First-principles data

## (100)-oriented intermetallic AuAg₂In surface (space group I-4m2), 8.3 Å thick film
DFT (PBEsol) results
surface energy: 1.0 J/m²

## yttrium scandium oxide YScO₂ (space group R-3m), vanadium atom occupying a Sc lattice site, 1 of 7 replaced
DFT (PBEsol) results
substitution energy: 2.5 eV

## AgCu (space group R-3m), Cd substituting for Ag (site 3 of 3), 20% Cd
DFT (PBEsol) results
density of states within about 0.4 eV of the Fermi level: 0.288 states/eV per atom

## intermetallic V₂Ir₃Al (space group P4/mmm)
DFT (r2SCAN) results
lattice constant a: 2.801 Å
lattice constant c: 10.40 Å

## tantalum nickel germanide TaNiGe (space group P-62m), neutral point defect Ni_{Ge} (next to 6 Ni and 3 Ta), 27-atom host supercell
vdW-DF3-opt2 results
density of states within about 0.4 eV of the Fermi level: 0.635 states/eV per atom

## InTeI (space group C2/m), neutral Te-on-I antisite, 36-atom cell
vdW-DF-cx results
net spin moment of the cell: 1 μB
largest spin moment on one atom: 0.711 μB

## lithium iron chloride LiFeCl₄ (space group I-4), (100) slab, 11.1 Å thick film
DFT (PBEsol) results
ionization potential: 7.5 eV

## (11-20)-oriented GeS surface (space group R3m), 11.3 Å thick film
HSE06@PBE results
electron affinity: 3.8 eV
experiment: GeS (Pnma): electron affinity = 4.11 eV (photoemission ionisation energy minus band gap)

## tin oxide SnO₂ (space group Fd-3m), (001) slab, 11.2 Å thick film
SevenNet-l3i5 (machine-learned potential) results
surface energy: 0.8 J/m²

## Zr₂CN (space group P3m1), neutral point defect V_{Zr} (site 3 of 6), 36-atom host supercell
hybrid DFT (HSE06) results
density of states within about 0.4 eV of the Fermi level: 0.174 states/eV per atom

## (010)-oriented intermetallic Au₂Al surface (space group Cmc2₁), 8.9 Å thick film
BEEF-vdW results
remark: doubtful: it includes the strain energy of another functional's geometry
surface energy: 1.0 J/m²

## Sr₂MnTe₂F₂ (space group P-4m2), point defect Cr_{Mn}, 1 of 4 replaced
r2SCAN+rVV10 results
net spin moment of the cell: 1 μB
largest spin moment on one atom: 4.419 μB